1. GeS2Sn (space group Cmcm): phonons at Γ and the response to a field (r2SCAN+rVV10) effective POP energy 19 meV
2. α-LiFeO2-type lithium indium oxide: DFT-HSE06 theoretical electronic band gap 3.39 eV [observed: band gap = 4.0 eV (tetragonal, powder, UV-vis diffuse reflectance)]
3. Hg2CdZnSeS3 (space group P21): DFT-HSE06 theoretical electronic band gap 1.10 eV
4. Be3Ru(100) (space group Pmma): DFT-r2SCAN (remark: may be polar) surface energy 2.53 J/m2
5. Cl2NbO2Tl (space group Amm2): DFT-HSE06 theoretical electronic band gap 3.33 eV
6. O4PtTi (space group I4_1md): DFT-r2SCAN formation enthalpy -1.96 eV per atom
7. ErPt9Ti2 (space group P4/mmm): isotropic Eliashberg theory in r2SCAN r2SCAN superconducting transition temperature from isotropic Eliashberg theory 0.0 K
8. Mn2NTe (space group Cmcm): DFT-r2SCAN ρ_calc 5.66 g/cm³, decomposition energy (negative if stable) 89 meV per atom, energy of cohesion 3.89 eV per atom, electronic DOS g(E_F) 0.30 per eV per atom